With r2SCAN meta-GGA, we obtain for Al_Si (site 1 of 4) in ordered Hf0.25Ti0.75Si (No. 6) (6.25% Al doping) a lattice constant a of 5.077 Å, a lattice constant b of 3.675 Å, a lattice constant c of 6.626 Å, a mean distance from the doped site to its 9 nearest neighbours of 2.650 Å and a change in volume per atom of 0.770 %. With r2SCAN meta-GGA, we obtain for wurtzite magnesium telluride a lattice constant a of 4.573 Å and a lattice constant c of 7.448 Å. Measurements on it find a = 4.53, c = 7.406 Å (wurtzite, 300 K). With DFT (PBEsol), we obtain for ordered Ga0.5Al0.5 (No. 12) a lattice constant a of 9.694 Å, a lattice constant b of 2.939 Å, a lattice constant c of 4.858 Å, a density of 4.739 g/cm³, a mean distance to the nearest neighbour of 2.832 Å and a β of the conventional cell of 101.7 °. With PBE+D3(BJ), we obtain for Br_Se (site 2 of 2) in WSSe (No. 187) (substitution level 1/16) a lattice constant a of 3.209 Å, a lattice constant c of 24.91 Å, a mean distance from the doped site to its 3 nearest neighbours of 2.602 Å and a change in volume per atom of -0.388 %. Calculations on lautite (CuAsS) with DFT-LDA yield a lattice constant a of 11.17 Å, a lattice constant b of 3.724 Å, a lattice constant c of 5.310 Å, a density of 5.127 g/cm³, a mean distance to the nearest neighbour of 2.245 Å and a shortest distance between two atoms of 2.232 Å. In the lab, it shows a = 11.356, b = 3.754, c = 5.453 Å (diffraction, on the paper's own axes). In the lab, CuAsS (lautite, Pna21) shows a density of 4.878 g/cm³ (from X-ray cell). Calculations on Sn_Ga in wurtzite gallium(III) nitride (No. 186) (substitution level 1/18) with DFT (PBEsol) yield a lattice constant a of 3.207 Å, a lattice constant c of 5.239 Å, a mean distance from the doped site to its 4 nearest neighbours of 2.087 Å and a change in volume per atom of 2.702 %. With DFT (PBE), we obtain for CoNi3Ge2Si2 (No. 6) a lattice constant a of 5.289 Å, a lattice constant b of 3.340 Å, a lattice constant c of 11.63 Å, a density of 7.052 g/cm³, a mean distance to the nearest neighbour of 2.313 Å and a β of the conventional cell of 90.13 °. With DFT (PBE), we obtain for Ge substituting for Si (next to 6 Co, 1 Rh and 6 Si) in RhCo3Si4 (R3) (1 in 16) a lattice constant a of 6.381 Å, a lattice constant c of 7.898 Å, a mean distance from the doped site to its 13 nearest neighbours of 2.637 Å and a change in volume per atom of 0.809 %.